According to TPSS, galena (PbS) (Fm-3m) has a volume per atom of 27 Å³/atom. In the lab, it shows a volume of 25.98 Å³/atom (200 K, diffraction).
At the DFT-PBE level, RbNaH$_2$ (P4/mmm, No. 123) shows a volume per atom of 22 Å³/atom.
At the SevenNet-0 (machine-learned potential) level, NiCu$_3$ (R-3m, No. 166) shows a volume per atom of 11 Å³/atom.
According to DFT-PBEsol, Ga$_4$AlAs$_4$Sb (Cm, No. 8) has a volume per atom of 24 Å³/atom.
At the PET-OMAD-S+D3(BJ) (machine-learned potential) level, Hf2ZrSSe5 (Cm) shows a volume per atom of 22 Å³/atom.
According to DFT-PBE, Hf$_2$Zr$_2$Nb$_2$C$_3$N$_3$ (Pm, No. 6) has a volume per atom of 12 Å³/atom.
According to PBE+D3(BJ), CdSnS$_2$ (R3m, No. 160) has a volume per atom of 27 Å³/atom.
According to DFT-PBEsol, CrSb2 (Pnnm) (remark: not the ground state; doubtful: it relaxed to a cell whose proportions differ from the given one's by over 8%) has a volume per atom of 21 Å³/atom. Measurements on it find a volume of 22.59 Å³/atom (diffraction).
At the MACE-MPA-0 (machine-learned potential) level, Ba$_3$Ca$_3$Hg$_4$ (Amm2, No. 38) shows a volume per atom of 37 Å³/atom.
According to PET-OMat-S (machine-learned potential), PtNiGe$_2$ (Pmn2$_1$, No. 31) has a volume per atom of 15 Å³/atom.
According to DFT-PBE, PbZrO$_3$ (PZO) (P4mm, No. 99) has a volume per atom of 15 Å³/atom. In the lab, PbZrO3 (Pbam) shows a volume of 14.25 Å³/atom (300 K, diffraction).
According to DFT-PBE, Al$_3$P$_2$As (Cm, No. 8) has a volume per atom of 22 Å³/atom.
At the SevenNet-0 (machine-learned potential) level, Be$_2$AlNi$_3$ (P-3m1, No. 164) shows a volume per atom of 10 Å³/atom.
At the PET-OMat-S (machine-learned potential) level, Co$_4$Pt$_3$Cu$_5$ (Pmm2, No. 25) shows a volume per atom of 13 Å³/atom.
At the DFT-PBEsol level, GeSiCSn (R3m, No. 160) shows a volume per atom of 18 Å³/atom.
At the PW91 level, IrCo$_2$Ni (Pmmm, No. 47) (remark: not the ground state) shows a volume per atom of 12 Å³/atom.
According to DFT (LDA), Y$_2$InAlO$_6$ (R3, No. 146) has a volume per atom of 12 Å³/atom.
According to MACE-MPA-0 (machine-learned potential), NiFe (P4/nmm) has a volume per atom of 12 Å³/atom. When NiFe (P4/mmm) is measured, the volume is 11.49 Å³/atom (diffraction).
At the PET-MAD-S 1.6 (machine-learned potential) level, Ta3NbAs3P (C2) shows a volume per atom of 17 Å³/atom.
At the PET-OMat-S (machine-learned potential) level, Hf$_2$CoNiPt$_2$Si$_4$ (Cm, No. 8) shows a volume per atom of 15 Å³/atom.
According to DFT-r2SCAN, NbW$_2$Mo$_3$ (C2/m, No. 12) has a volume per atom of 16 Å³/atom.
According to SevenNet-l3i5 (machine-learned potential), monoclinic trinickel tetraselenide has a volume per atom of 17 Å³/atom. As measured, Ni3Se4 (C2/m) has a volume of 16.79 Å³/atom (diffraction).
According to rigid-ion Morse (force field), Mg$_2$ZnO$_3$ (P-3m1, No. 164) has a volume per atom of 9 Å³/atom.
At the r2SCAN+D3(BJ) level, Al (aluminum) shows a volume per atom of 16 Å³/atom. Experiment gives it a volume of 16.41 Å³/atom (diffraction).
According to PET-OMat-S (machine-learned potential), YSc$_5$N$_6$ (C2/m, No. 12) has a volume per atom of 12 Å³/atom.
At the PET-OMat-S (machine-learned potential) level, HfZrSi$_2$ (P2$_1$/m, No. 11) shows a volume per atom of 17 Å³/atom.
At the r2SCAN+rVV10 level, MoWCr2Si8 (P-1) shows a volume per atom of 13 Å³/atom.
According to optB88-vdW, In$_2$SbBi (P4mm, No. 99) has a volume per atom of 31 Å³/atom.
At the DFT (LDA) level, CdZnSe$_2$ (R3m, No. 160) shows a volume per atom of 24 Å³/atom.
According to PET-OMAD-S (machine-learned potential), M'-yttrium tantalate (P2/c, No. 13) has a volume per atom of 12 Å³/atom. When it is measured, the volume is 12.21 Å³/atom (diffraction).
At the MS2 level, Al$_2$AsP (P-4m2, No. 115) shows a volume per atom of 22 Å³/atom.
According to PBE+D3, bcc indium has a volume per atom of 27 Å³/atom. In experiments on In (I4/mmm), the volume is 26.02 Å³/atom (diffraction).